Calculated properties

With r²SCAN+rVV10, we obtain for Mo$_{3}$SeS$_{3}$Te$_{2}$ (Cm, monoclinic) a volume of 20.7 Å³ per atom. Experiment gives LaNbO4 (C2/c) a volume of 13.95 Å³/atom (diffraction). With PET-MAD-S 1.6+D3(BJ) (machine-learned potential), we obtain for LaNbO$_{4}$ (I4$_{1}$/a, tetragonal) a volume of 14.0 Å³ per atom. With r2SCAN meta-GGA, we obtain for Cd$_{3}$STe$_{2}$ (Imm2, orthorhombic) a volume of 31.6 Å³ per atom. Calculations on NiSiP$_{2}$ (P3m1, trigonal) with r²SCAN+rVV10 yield a volume of 16.6 Å³ per atom.